GaAl2As3 (I-4m2), at 3 GPa; PET-MAD-S 1.6+D3(BJ) (machine-learned potential); average κL at room temperature: 45.11 W/m-K; phonon thermal conductivity perpendicular to the c-axis at room temperature: 48.47 W/m-K; isotropic average of the lattice thermal conductivity tensor at room temperature in the absence of isotopic disorder: 45.58 W/m-K
HfTaN (P3m1); RPA@r2SCAN; formation energy from the elements: -1.1 eV/atom
Ti₅WGa₂ (I4/mmm); HSE06; formation energy from the elements: -0.3 eV/atom
LaCoNiAs₂ (I-4m2), -3% uniaxial strain along [001]; PBEsol+DMFT; long-time d-shell moment in the paramagnet (maximum over sites): 0.426 μ_B; maximum short-time (τ = 0) d-shell moment: 1.409 μ_B; m*/m_band: 1.523
CaLaAg2As2 (P-3m1); PET-OMat-S (machine-learned potential); V/N: 23 Å^3/atom
ScLi₂Sb (P4/mmm), on the lattice of ScAg2Sb; OFR2; mean density of states in a window of roughly ±0.2 eV centred on EF: 0.300 states/eV per atom; average Fermi velocity: 4.063 10⁵ m/s
YSc2GaN4 (Pmmm); mBJ (remark: doubtful); electron effective mass: 0.39 m₀
RhPt5 (Cmmm), +1.5% biaxial strain in the (010) plane; PBEsol (remark: without LO-TO splitting); highest Γ-point phonon frequency: 197 cm⁻¹
Al₃P₂As (Imm2); GFN1-xTB (tight binding) (remark: without LO-TO splitting); highest Γ-point phonon frequency: 402 cm⁻¹
ScHfZnGa (P4mm); PBEsol; electrical resistivity at 300 K: 35 μΩ cm
AlInSi₂S₆ (Cm); r2SCAN+D3(BJ) (remark: without LO-TO splitting); highest Γ-point phonon frequency: 587 cm⁻¹
TaNb₃P₂N₂ (Cm); PBEsol; highest phonon frequency at q = 0 for the cell used in the calculation: 504.1 cm⁻¹; enthalpy of mixing ΔH_mix from the Cm end members TaNb₃P₄ and TaNb₃N₄: 253.7 meV per atom
Cu3GaS4 (I-42m); r2SCAN; ab-plane electron-phonon resistivity at room temperature: 28.29 μΩ cm; phonon contribution to the c-axis resistivity at room temperature: 28.03 μΩ cm; electron-phonon coupling strength λ: 0.356; electron mean free path (EMFP) at room temperature: 6.250 nm
BeZn₂STe₂ (P6₃mc), -1.5% biaxial strain in the (11-20) plane; HSE06 (remark: without LO-TO splitting); highest Γ-point phonon frequency: 602 cm⁻¹
MgLu3Y2 (P4/mmm); rev-vdW-DF2; mean density of states in a window of roughly ±0.2 eV centred on EF: 1.325 states/eV per atom
HfV₂S₂Se₄ (P3m1); SCAN+rVV10 (remark: doubtful: it includes the strain energy of another functional's geometry); formation energy from the elements: -1.1 eV/atom
RbKNaRhH₆ (P3m1); PBEsol; minimum optical phonon frequency ω_min at the Γ point (imaginary modes negative): 70.55 cm⁻¹; one-third of the trace of the high-frequency dielectric tensor: 2.900; mean long-wavelength refractive index: 1.703; Δn (ne − no): -0.038
ZnGaAsS (R3m), +0.75% biaxial strain in the (0001) plane; DD-RSH-CAM; calculated lowest direct band-gap energy E_dir: 2.029 eV
Sc₂Co₃Ga (R-3m), at 10 GPa; PBEsol; mean density of states in a window of roughly ±0.2 eV centred on EF: 1.122 states/eV per atom
fluorite-type PtAl2 (Fm-3m), -3.6% uniaxial strain along [001], other dimensions held; PET-OMAD-S (machine-learned potential) (remark: without LO-TO splitting); highest Γ-point phonon frequency: 338 cm⁻¹
Tl3Ga3SeS2Te3 (P1); PBEsol+D3(BJ); calculated lowest direct band-gap energy E_dir: 0.440 eV
Rh₃Ga (P6₃/mmc); PBEsol; V/N: 14 Å^3/atom
Sn₃Ge₂Si₇ (Cm); r2SCAN (remark: without LO-TO splitting); highest Γ-point phonon frequency: 468 cm⁻¹
Li₆PO₅I (F-43m); SOGGA; minimum optical phonon frequency ω_min at the Γ point (imaginary modes negative): 121.4 cm⁻¹; one-third of the trace of the high-frequency dielectric tensor: 3.214; mean long-wavelength refractive index: 1.793; Δn (ne − no): 0.000
MgRh2Al (P4/mmm); HSE06; mean density of states in a window of roughly ±0.2 eV centred on EF: 0.226 states/eV per atom; average Fermi velocity: 10.14 10⁵ m/s
NaRhCl6 (R-3); WC; V/N: 22 Å^3/atom
HfAuCl₆ (P-1); HSE06+D3(BJ); V/N: 24 Å^3/atom
CaNi₄S₂O₆ (P-3m1); r2SCAN; net spin moment: 0.2 μB/atom
magnesium orthogermanate (Fd-3m), +2.4% uniaxial strain along [001]; r2SCAN (remark: without LO-TO splitting); highest Γ-point phonon frequency: 759 cm⁻¹ [experiment: unstrained Mg2GeO4 (Fd-3m): highest zone-centre phonon 777 cm⁻¹ (powder, Raman)]
TiTaMo₃ (Fmm2); r2SCAN; mean density of states in a window of roughly ±0.4 eV centred on EF: 0.852 states/eV per atom
BaAg₂AuZn (I4mm); PBEsol; mean density of states in a window of roughly ±0.2 eV centred on EF: 0.408 states/eV per atom; modulus of rigidity (Hill average): 16.90 GPa; Hill Young's modulus EH: 46.56 GPa; second-order elastic constant C11: 83.04 GPa; second-order elastic constant C12: 39.96 GPa; second-order elastic constant C13: 62.15 GPa
MgCdSnS₃ (P3m1), -0.5% biaxial strain in the (11-20) plane; HSE06; calculated lowest direct band-gap energy E_dir: 1.733 eV; E(ε) − E(0): 0.406 meV per atom; mean in-plane stress (negative in compression): -0.626 GPa